DFT results

Q: What does RPA@r²SCAN give for Li2Mg2InGaO6 in C2?
A: The energy of mixing from LiMgInO3 and LiMgGaO3 in the Imm2 structure is 9.746 meV/atom.

Task: estimate the DD-r²SCANH result for rhombohedral Al4C3 in R-3m (-3% biaxial strain in the (10-10) plane).
Answer: theoretical smallest direct gap 2.943 eV

Q: What does r²SCAN give for the Zr-Fe-Ir-In compound ZrFeIrIn in F-43m (remark: doubtful: the gap is so narrow that the bands may be crossed or inverted)?
A: The theoretical band gap is 0.03 eV.

Q: What does HSE06 give for Pd3AgCu2 in P-3m1 (+2.4% shear strain between [11-20] and [0001])?
A: The theoretical band gap is 0.00 eV.

Task: estimate the r²SCAN result for Lu5ScWO12 (lutetium scandium tungsten oxide) in P1 (using the YLu5WO12 cell parameters).
Answer: lowest optical phonon at the zone centre (negative if imaginary) 79.07 cm⁻¹, mean electronic relative permittivity 4.413 and long-wavelength refractive index (mean over directions) 2.101

Q: What does HISS give for SrCaOTe in P63mc (remark: without LO-TO splitting)?
A: The highest zone-center phonon frequency is 577 cm⁻¹.

Q: What does r²SCAN give for the Hf-Au compound HfAu4 in I4/m ([001] axis strained uniaxially by -0.5%)?
A: The lowest optical phonon at the zone centre (negative if imaginary) is 71.28 cm⁻¹.

Q: What does DD-RSH-CAM give for WSTe in R3m (-1.5% equibiaxial strain in (0001))?
A: The theoretical smallest direct gap is 1.925 eV.

Task: estimate the MS0 result for gamma-TeO2 in P212121 (-3.6% strain along the [100] axis, no transverse cell relaxation).
Answer: energy relative to the unstrained cell 4.306 meV/atom and uniaxial stress, positive in tension -2.019 GPa

Q: What does PBEsol give for La3Fe6Si2Ge in C2/m (remark: doubtful: it relaxed to a cell whose proportions differ from the given one's by over 8%)?
A: The volume is 17.9 Å³ per atom.

Task: estimate the PBEsol result for CaRh3GaGe (calcium rhodium gallium germanide) in P-6m2.
Answer: lowest optical phonon at the zone centre (negative if imaginary) 62.30 cm⁻¹

Q: What does LDA give for VPt3 in Pm-3m (+3% uniaxial strain along [001])?
A: The volume is 14.4 Å³ per atom.
Measurements on unstrained VPt3 (Pm-3m) find a volume of 14.59 Å³/atom (diffraction).

Task: estimate the HSE06 result for InGaPSb in Pmm2.
Answer: lowest optical phonon at the zone centre (negative if imaginary) 35.57 cm⁻¹

Task: estimate the HSE06 result for LaHgHfSb3 in P21/m.
Answer: density of states within about 0.4 eV of the Fermi level 0.293 states/eV per atom

Task: estimate the rVV10 result for Zr2SnS2Se4 in P3m1 ([11-20] axis strained uniaxially by -1.2%).
Answer: volume 25.2 Å³ per atom

Task: estimate the PBEsol result for RbNa2CuO2 (rubidium sodium copper oxide) in Pnnm.
Answer: formation energy -1.10 eV per atom